Sr₂Nb₂O₇ [C2/m, #12] / HSE06 / theoretical energy gap 5.57 eV [lab value: Sr2Nb2O7 (Cmc21): optical gap = 3.87 eV (at an unstated temperature, by diffuse reflectance, on a powder)]
Mo, -0.5% [110] uniaxial strain / r2SCAN / mass per unit volume 10.22 g/cm3 / avg. NN distance r_NN 2.719 Å / d_min(Mo–first shell) 2.719 Å / longest Mo–X distance (X = first-shell neighbor) 2.732 Å / average transverse strain 0.152 % [lab value: unstrained Mo (bc cubic, Im-3m): density = 10.2 g/cm³ (293 K)]
L10 VPt, -1% [001] uniaxial strain / PET-OMat-S (machine-learned potential) / E(ε) − E(0) 1.287 meV per atom / uniaxial stress (tension positive) -2.858 GPa
MoNiCu [P6̄m2, #187] / EAM (force field) / G_VRH 44.94 GPa / Hill-averaged Young's modulus 120.5 GPa / second-order elastic constant C11 214.3 GPa / second-order elastic constant C12 99.00 GPa / second-order elastic constant C13 63.21 GPa / second-order elastic constant C33 252.7 GPa
NbVW₂ [Cmmm, #65] / PBEsol (remark: without LO-TO splitting) / highest Γ-point phonon frequency 268 1/cm
MAX-phase Ta₂GaC / r2SCAN / mean atomic volume 14.2 A^3/atom
WRh₂ [Immm, #71] / PBEsol+SOC / DOS near E_F (about ±0.2 eV) 0.977 states/eV per atom
Be₂Al₂Si₂P₅N [P1, #1], -3.6% axial strain along [100] at fixed cross-section / WC / theoretical direct band gap 0.769 eV